Calculated properties

At the self-consistent phonons (a learned potential corrected by r2SCAN+rVV10, on DFT's structure as the potential relaxed it when warm) level, Rb2NaYSb2 (P-4m2) (temperature: 300) shows a static ω_min in the supercell (SCPH, r2SCAN-corrected ML potential, T = 300 K) of 19 cm-1, a static ω of the softest cell-doubling phonon (T = 300 K, SCPH, r²SCAN-corrected ML potential) of 19 cm-1, a static ω(Γ) of the lowest optical branch at T = 300 K (SCPH, ML potential corrected to r2SCAN) of 53 cm-1, a static frequency of the softest zone-centre optic mode, when that mode is polar, from SCPH at 300 K using an r²SCAN-corrected interatomic potential of 53 cm-1, a lattice anharmonicity σ at 300 K calculated by SCPH with an r2SCAN+rVV10-corrected machine-learning force field of 0.23 and a V(300 K) from SCPH with an ML potential corrected to r²SCAN of 38.31 A^3/atom.
According to self-consistent phonons (a learned potential corrected by r2SCAN, on DFT's structure as the potential relaxed it when warm), Al2 As4 Mg1 Sn1 (No. 82) (temperature: 300) has a static ω_min in the supercell (SCPH, r2SCAN-corrected ML potential, T = 300 K) of 42 cm-1, a static ω of the softest cell-doubling phonon (T = 300 K, SCPH, r²SCAN-corrected ML potential) of 56 cm-1, a static ω(Γ) of the lowest optical branch at T = 300 K (SCPH, ML potential corrected to r2SCAN) of 80 cm-1, a static frequency of the softest zone-centre optic mode, when that mode is polar, from SCPH at 300 K using an r²SCAN-corrected interatomic potential of 80 cm-1, an anharmonicity measure σ at 300 K from SCPH with an r2SCAN-corrected potential of 0.19 and a V(300 K) from SCPH with an ML potential corrected to r²SCAN of 25.20 A^3/atom.
At the self-consistent phonons (a learned potential corrected by r2SCAN, on DFT's structure as the potential relaxed it when warm) level, Ge1 Si1 (No. 186) (temperature: 300) shows a static ω_min in the supercell (SCPH, r2SCAN-corrected ML potential, T = 300 K) of 42 cm-1, a static ω of the softest cell-doubling phonon (T = 300 K, SCPH, r²SCAN-corrected ML potential) of 42 cm-1, a static ω(Γ) of the lowest optical branch at T = 300 K (SCPH, ML potential corrected to r2SCAN) of 66 cm-1, an anharmonicity measure σ at 300 K from SCPH with an r2SCAN-corrected potential of 0.15, a V(300 K) from SCPH with an ML potential corrected to r²SCAN of 21.43 A^3/atom and a vibrational free energy at 300 K from SCPH with an r2SCAN-corrected potential of 12.2 meV/atom.
According to self-consistent phonons (a learned potential corrected by r2SCAN, on DFT's structure as the potential relaxed it when warm), copper indium telluride (CuInTe2) (No. 122) (temperature: 300) has a static ω_min in the supercell (SCPH, r2SCAN-corrected ML potential, T = 300 K) of 26 cm-1, a static ω of the softest cell-doubling phonon (T = 300 K, SCPH, r²SCAN-corrected ML potential) of 36 cm-1, a static ω(Γ) of the lowest optical branch at T = 300 K (SCPH, ML potential corrected to r2SCAN) of 49 cm-1, a static frequency of the softest zone-centre optic mode, when that mode is polar, from SCPH at 300 K using an r²SCAN-corrected interatomic potential of 49 cm-1, an anharmonicity measure σ at 300 K from SCPH with an r2SCAN-corrected potential of 0.27 and a V(300 K) from SCPH with an ML potential corrected to r²SCAN of 30.60 A^3/atom. When it is measured, the volume is 29.33 Å³/atom (diffraction).
According to self-consistent phonons (a learned potential corrected by r2SCAN, on DFT's structure as the potential relaxed it when warm), Ac1 Ge1 H1 Mg1 (No. 187) (temperature: 300) has a static ω_min in the supercell (SCPH, r2SCAN-corrected ML potential, T = 300 K) of 46 cm-1, a static ω of the softest cell-doubling phonon (T = 300 K, SCPH, r²SCAN-corrected ML potential) of 63 cm-1, a static ω(Γ) of the lowest optical branch at T = 300 K (SCPH, ML potential corrected to r2SCAN) of 69 cm-1, a static frequency of the softest zone-centre optic mode, when that mode is polar, from SCPH at 300 K using an r²SCAN-corrected interatomic potential of 69 cm-1, an anharmonicity measure σ at 300 K from SCPH with an r2SCAN-corrected potential of 0.27 and a V(300 K) from SCPH with an ML potential corrected to r²SCAN of 20.87 A^3/atom.
At the self-consistent phonons (a learned potential corrected by r2SCAN, on DFT's structure as the potential relaxed it when warm) level, Ag1 I2 Li1 (No. 123) (temperature: 300) shows a static ω_min in the supercell (SCPH, r2SCAN-corrected ML potential, T = 300 K) of 18 cm-1, a static ω of the softest cell-doubling phonon (T = 300 K, SCPH, r²SCAN-corrected ML potential) of 23 cm-1, a static ω(Γ) of the lowest optical branch at T = 300 K (SCPH, ML potential corrected to r2SCAN) of 31 cm-1, a static frequency of the softest zone-centre optic mode, when that mode is polar, from SCPH at 300 K using an r²SCAN-corrected interatomic potential of 31 cm-1, a SCPH anharmonicity score at 300 K for the structure relaxed by an r2SCAN-corrected machine-learned interatomic potential of 0.55 and a vibrational free energy at 300 K from SCPH with an r2SCAN-corrected potential of -79.7 meV/atom.
According to self-consistent phonons (a learned potential corrected by r2SCAN, on DFT's structure as the potential relaxed it when warm), Al3 Ga1 O6 (No. 146) (temperature: 300) has a static ω_min in the supercell (SCPH, r2SCAN-corrected ML potential, T = 300 K) of 125 cm-1, a static ω of the softest cell-doubling phonon (T = 300 K, SCPH, r²SCAN-corrected ML potential) of 162 cm-1, a static ω(Γ) of the lowest optical branch at T = 300 K (SCPH, ML potential corrected to r2SCAN) of 219 cm-1, a static frequency of the softest zone-centre optic mode, when that mode is polar, from SCPH at 300 K using an r²SCAN-corrected interatomic potential of 219 cm-1, an anharmonicity measure σ at 300 K from SCPH with an r2SCAN-corrected potential of 0.18 and a V(300 K) from SCPH with an ML potential corrected to r²SCAN of 8.87 A^3/atom.
At the self-consistent phonons (a learned potential corrected by r2SCAN, on DFT's structure as the potential relaxed it when warm) level, Ag1 Br2 Li1 (No. 123) (temperature: 300) shows a static ω_min in the supercell (SCPH, r2SCAN-corrected ML potential, T = 300 K) of 25 cm-1, a static ω of the softest cell-doubling phonon (T = 300 K, SCPH, r²SCAN-corrected ML potential) of 27 cm-1, a static ω(Γ) of the lowest optical branch at T = 300 K (SCPH, ML potential corrected to r2SCAN) of 42 cm-1, a static frequency of the softest zone-centre optic mode, when that mode is polar, from SCPH at 300 K using an r²SCAN-corrected interatomic potential of 42 cm-1, a SCPH anharmonicity score at 300 K for the structure relaxed by an r2SCAN-corrected machine-learned interatomic potential of 0.53 and a vibrational free energy at 300 K from SCPH with an r2SCAN-corrected potential of -65.0 meV/atom.
According to self-consistent phonons (a learned potential corrected by r2SCAN, on DFT's structure as the potential relaxed it when warm), Ba1 Cd2 P2 (No. 164) (temperature: 300) has a static ω_min in the supercell (SCPH, r2SCAN-corrected ML potential, T = 300 K) of 25 cm-1, a static ω of the softest cell-doubling phonon (T = 300 K, SCPH, r²SCAN-corrected ML potential) of 41 cm-1, a static ω(Γ) of the lowest optical branch at T = 300 K (SCPH, ML potential corrected to r2SCAN) of 68 cm-1, an anharmonicity measure σ at 300 K from SCPH with an r2SCAN-corrected potential of 0.25, a V(300 K) from SCPH with an ML potential corrected to r²SCAN of 26.08 A^3/atom and a vibrational free energy at 300 K from SCPH with an r2SCAN-corrected potential of -36.7 meV/atom.